According to PBE+U, GdZnAs in P2_1/m has a formation energy of -0.7 eV per atom. According to PBEsol, a sheet of LiBiBr4 has a lattice constant a of 4.044 Å, a lattice constant b of 6.937 Å, a mean distance to the nearest neighbour of 2.779 Å, a height between the outermost atoms of 3.354 Å, a shortest distance from Bi to its first shell of neighbours of 2.819 Å and a longest distance from Bi to its first shell of neighbours of 2.887 Å. According to PET-MAD-S 1.6+D3(BJ) (machine-learned potential), stannite CuZn2InSe4 (1 GPa) has a volume of 23 Å³ per atom. According to LDA (VWN), SnMoS2Se2 in P3m1 has a calculated band gap of 0.0 eV. According to MACE-MPA-0 (machine-learned potential), Ba2TiRuO6 in Amm2 (+1.5% (001) biaxial strain) has an energy relative to the unstrained cell of 5.252 meV/atom and a mean in-plane stress, positive in tension of 4.085 GPa. At the PBE level, MgS in P63mc shows a calculated band gap of 3.3 eV. At the PET-OMat-S+D3(BJ) (machine-learned potential) level, Mo2S3Te in P3m1 shows a volume of 19 Å³ per atom. At the LDA level, CdPO3 in R3 (+2.4% uniaxial strain along [0001]) (remark: doubtful) shows a hole mass (harmonic mean over directions) of 5.115 m_e. When unstrained SrO (phase not stated) is measured, the smallest direct gap is 5.79 eV (2 K, at X). At the GW (G0W0 from PBE) level, strontium oxide in Fm-3m (lattice fixed to that of BaO) shows a calculated smallest direct gap of 3.650 eV. According to SevenNet-l3i5 (machine-learned potential), PtAuZn2Ge2 in R-3m has an elastic constant C11 of 69.41 GPa, an elastic constant C12 of 77.80 GPa, an elastic constant C13 of 64.48 GPa, an elastic constant C33 of 88.42 GPa and an elastic constant C44 of 4.78 GPa. According to PBE, a 2D sheet of SnSb2Te4 (biaxially strained in plane by +1.5%) has an electron affinity of 4.5 eV. When MgSnN2 (alloy, Fm-3m) is measured, the band gap is 2.3 eV. According to HSE06@PBE, MgSnN2 in Pna21 has a calculated smallest direct gap of 2.208 eV. At the PBEsol level, TiMoN2 in P4/mmm shows a lattice constant a of 3.001 Å, a lattice constant c of 4.263 Å, a density of 7.432 g/cm³ and a mean distance to the nearest neighbour of 2.122 Å. According to MACE-MPA-0 (machine-learned potential), MoAg in R-3m (lattice fixed to that of MoCu) has an elastic constant C44 of 88.05 GPa, a Poisson's ratio (Hill average) of 0.421, a longitudinal speed of sound in a polycrystal of 6.708 km/s, a transverse speed of sound in a polycrystal of 2.473 km/s and an elastic Debye temperature of 345.9 K. At the r2SCAN level, CoPtNi2Si4 in Pm (-1.2% (001) biaxial strain) shows a calculated band gap of 0.0 eV. According to TPSS, Ca2Ge in P63/mmc has a density of states within about 0.2 eV of the Fermi level of 0.081 states/eV per atom.